DFT results

TiTaOs8 (space group Pm), (10-3) surface
functional: r2SCAN
surface energy: 2.88 J/m²

FeOsO₄ (space group P2₁2₁2), transition: Néel
functional: HSE06 fit to orders, Monte Carlo
Néel temperature by the fit to orders in HSE06: 820 K

Ag₂CoGe₂Te₅ (space group Pca2₁)
functional: r2SCAN+rVV10
volume: 24.8 Å³ per atom

orthorhombic PdS₂
functional: rev-vdW-DF2
volume: 19.1 Å³ per atom
measured: volume = 18.99 Å³/atom (diffraction)